Calculated properties

compound & symmetry & case & functional & result & experimental value \\
\hline
2H-MoTe2 & - & [11-20]–[0001] shear strain: +3.6% & HSE06 hybrid DFT & calculated smallest direct gap 1.419 eV & unstrained MoTe2 (P63/mmc): smallest direct gap = 1.03 eV (room-temperature photoluminescence) \\
Ca2LiPSe & P4/mmm, tetragonal & (001) plane strained biaxially by -4.5%, remaining dimensions unchanged & DD-r2SCANH & calculated smallest direct gap 2.599 eV & - \\
ZrSe2 & R-3m & - & HSE06+D3(BJ) & calculated smallest direct gap 1.847 eV & ZrSe2 (P-3m1): smallest direct gap = 1.61 eV \\
GaIn3P3Sb & R3m, rhombohedral & -1.5% uniaxial deformation along [1-100] & PBE0 & calculated smallest direct gap 1.303 eV; energy relative to the unstrained cell 1.813 meV/atom; uniaxial stress, positive in tension -1.458 GPa & - \\
chalcopyrite InAgSe2 & I-42d, tetragonal & -3% uniaxial deformation along [110] & r2SCAN+D4 & calculated smallest direct gap 0.439 eV & unstrained InAgSe2 (chalcopyrite, I-42d): band gap = 1.24 eV (300 K) \\
ZnSrO2 & R-3m, rhombohedral & -1% equibiaxial strain in (10-10) & HSE06 hybrid DFT & calculated smallest direct gap 4.524 eV & ZnSrO2 (Pnma): band gap = 3.95 eV (nanostructure, optical absorption edge) \\
ZrS3 & P2_1/m, monoclinic & +2.25% uniaxial deformation along [100] & DFT-LDA & calculated smallest direct gap 1.039 eV & unstrained ZrS3 (ZrSe3 type, P21/m): smallest direct gap = 2.57 eV (single crystal, E perpendicular to b, optical absorption) \\
GaIn2P3 & R3, rhombohedral & - & WC & calculated smallest direct gap 0.606 eV & - \\
2H-SiC & - & [11-20]–[1-100] shear strain: +2.4% & r2SCAN meta-GGA & calculated smallest direct gap 4.388 eV & unstrained SiC (3C, F-43m): smallest direct gap = 6.0 eV (298 K) \\
CdBeO2 & I-42d, tetragonal & - & HSE06 hybrid DFT & calculated smallest direct gap 2.994 eV & - \\
Zn2STe & P-4m2, tetragonal & -0.8% uniaxial deformation along [001] & HSE06 hybrid DFT & calculated smallest direct gap 1.941 eV & - \\
Zn4HgS4Te & R3m, rhombohedral & - & TASK & calculated smallest direct gap 1.027 eV & - \\